Simulation summary

* C1 N1 Zr4 (010) surface in Cmmm, No. 65, 3.8 Å thick: DFT-PBEsol electron work function 3.49 eV
* GaAl2Sb3, (11-20) film, about 9 Å thick ({110} on the underlying cubic axes), with As for the outermost Sb: DFT-PBEsol electron affinity (EA) 4.18 eV
* B2 LuAu (110) surface in Pm-3m, No. 221, 15.0 Å thick: DFT-PBE surface energy per unit area 1.04 J m-2
* Ge1 Ti1 Y1 (100) surface in P4/nmm, No. 129, 8.0 Å thick: DFT (r2SCAN) density of electronic states g(E) within roughly 0.2 eV on either side of the Fermi level 1.241 states/eV per atom
* Ag2InGaTe4 in I-4: DFT (r2SCAN) Debye temperature Θ<sub>D</sub> from the average sound velocity 172.4 K
* ordered PtNiSi<sub>0.5</sub>Ge<sub>1.5</sub> in Pm, No. 6, neutral V<sub>Pt</sub> (next to 4 Ge, 4 Ni and 2 Si), periodic cell with 32 atoms: r²SCAN+rVV10 density of electronic states g(E) within roughly 0.4 eV on either side of the Fermi level 0.311 states/eV per atom
* B2PN in P-4m2: PET-OMAD-S (machine-learned potential) incompressibility 224 GPa
* SnSi3O8 in Immm, neutral Si vacancy (site 1 of 2), 36-atom cell: BLYP+D3 total spin magnetic moment of the cell 3.934 μ_B, largest local spin magnetic moment μ<sub>spin</sub> 0.550 μ_B
* Cs1 I6 Rb1 Sn1 in F-43m, No. 216: revTPSS formation energy from the elements -1.07 eV atom⁻¹
* ordered Ga<sub>0.4</sub>Al<sub>0.6</sub>P<sub>0.4</sub>As<sub>0.6</sub> (11-20) surface in R3m, No. 160, 7.9 Å thick: DFT-PBEsol theoretical band gap 1.05 eV
* ZrVWC2 in R3m: SevenNet-l3i5 (machine-learned potential) formation energy from the elements -0.40 eV atom⁻¹
* Co1 Ni2 Si6 (11-20) surface in P-3m1, No. 164, 3.8 Å thick: DFT (LDA) (remark: doubtful) density of electronic states g(E) within roughly 0.2 eV on either side of the Fermi level 0.480 states/eV per atom
* Al2 In1 N3, (11-20) slab, thickness: approx. 10 Å, indexing: ordered cell: DFT-PBEsol electron affinity (EA) 4.18 eV
* yttrium orthotantalate in P2<sub>1</sub>, No. 4: HSE06@PBE theoretical band gap 5.02 eV; vs experiment: YTaO4 (P2/c): band gap = 5.1 eV (powder, absorption edge and luminescence excitation)
* HgZnS2 in R3m: DFT-PBEsol formation energy from the elements -0.49 eV atom⁻¹
* ordered W<sub>0.5</sub>Mo<sub>0.5</sub>Se<sub>2</sub> in Pmma, No. 51, free-standing 2D crystal, 2-layer slab: rev-vdW-DF2 electron affinity (EA) 4.13 eV